Calculated properties

Y₂InGaO₆ (P-6m2, no. 187), at 1.5 GPa | revPBE | theoretical bandgap: 2.21 eV
ordered Si₂.₅Ge₀.₅N₄ (Pm, no. 6), -1.5% isotropic strain within the (001) plane | GFN1-xTB (tight binding) | theoretical bandgap: 4.00 eV
Nb₂O₅ (Cmmm, no. 65) | PBE0+D3(BJ) | theoretical bandgap: 3.61 eV [experiment: Nb2O5 (U3O8 type): band gap 3.3 eV]
β-Si₃N₄, [1-100]–[11-20] shear strain: +1.5% | GFN1-xTB (tight binding) | theoretical bandgap: 4.86 eV [experiment: unstrained Si3N4 (amorphous): band gap 5.0 eV (approximate value)]
SrLu₂SnO₆ (R32, no. 155) | DFT-PBEsol | theoretical bandgap: 0.87 eV
pyrophanite (MnTiO₃) (R-3, no. 148) | rSCAN | theoretical bandgap: 1.93 eV
trigonal Se (P3221), +2.25% shear strain between [1-100] and [0001] | r²SCAN+D3(BJ) (remark: doubtful: it relaxed to a cell whose proportions differ from the given one's by over 8%) | theoretical bandgap: 1.07 eV [experiment: unstrained Se (P3121): band gap 1.8 eV (0 K)]
CoCr₂O₄ (F-43m, no. 216), -2.25% isotropic strain within the (111) plane | DFT-PBEsol | theoretical bandgap: 0.00 eV [experiment: unstrained CoCr2O4 (Fd-3m): band gap 2.5 eV (single crystal, 10 K, optical conductivity onset from reflectivity)]
wurtzite GaAs (P63mc) | DFT (LDA) | theoretical bandgap: 0.42 eV [experiment: GaAs (phase not stated): band gap 1.43 eV (E0 gap)]
skutterudite-type NiSb₃ | DFT-HSE06 | theoretical bandgap: 0.00 eV
W₄Ag (I4/m, no. 87) | DFT-PBE | theoretical bandgap: 0.00 eV
ordered Hf₀.₅Ti₀.₅S₂ (Pc, no. 7) | SCAN | theoretical bandgap: 0.60 eV
CdAl4O7 (C2/c) | WC | theoretical bandgap: 3.09 eV
HfSnS₂Se₂ (P3m1, no. 156) | HSE06@PBE | theoretical bandgap: 0.90 eV
TiSSe, sheet, -1.5% uniaxial strain in its plane, at right angles to a shortest lattice vector | DFT-r2SCAN | theoretical bandgap: 0.00 eV
2H-CuScO₂ | DFT-HSE06 | theoretical bandgap: 3.77 eV [experiment: CuScO2 (phase not stated): optical gap 3.3 eV]
ordered SnS₀.₇₅Se₁.₂₅ (Cm, no. 8) | PBEsol+D3 | theoretical bandgap: 0.59 eV
Ga₇P₅As₂ (R3m, no. 160) | DFT-PBE | theoretical bandgap: 0.99 eV
PbHfO2S (P4/mmm), at 12 GPa | HSE06@PBE | theoretical bandgap: 1.91 eV
LaYAl₂O₆ (R32, no. 155), uniaxial strain ∥ [0001]: +0.5% | HSE06@PBE | theoretical bandgap: 6.68 eV
antifluorite Li₂Se | HSE06@PBE | theoretical bandgap: 3.81 eV
SnO (Cmc21) | GW (G0W0@PBE) | theoretical bandgap: 1.70 eV [experiment: SnO (P4/nmm): band gap 0.7 eV (indirect, optical absorption)]
Hf2TiC2N (P-3m1) | DFT-PBEsol | theoretical bandgap: 0.00 eV
YBiIn2O6 (P-3m1), +4.5% biaxial strain in the (0001) plane | HSE06@PBE | theoretical bandgap: 2.69 eV
Y₂Sn₂O₅Se₂ (I4/mmm, no. 139), at 4 GPa | DFT (LDA) | theoretical bandgap: 0.16 eV
Ru₂NiCu (R3m, no. 160), fixed Co₂NiCu cell | DFT (LDA) | theoretical bandgap: 0.00 eV
Pb₂ZrTiO₆ (Cm, no. 8) | DFT-HSE06 | theoretical bandgap: 3.93 eV
rock-salt SnTe (Fm-3m, no. 225) | PBE0 (remark: doubtful: the run may have ended in a false, metastable or unconverged electronic or spin state) | theoretical bandgap: 0.51 eV [experiment: band gap 0.18 eV (rock salt)]
MgCdSSe (P3m1) | HSE06@PBE | theoretical bandgap: 2.66 eV
TaVNb₂S₁₀ (Cm, no. 8) | PBE0 (remark: doubtful: the run may have ended in a false, metastable or unconverged electronic or spin state) | theoretical bandgap: 0.00 eV
ZrSiC₂ (R3m, no. 160), +1.5% isotropic strain within the (0001) plane | GW (G0W0@PBEsol) | theoretical bandgap: 1.48 eV
MgZnCl4 (P2/m), on the lattice of MgCdCl4 | LDA (VWN) | theoretical bandgap: 3.60 eV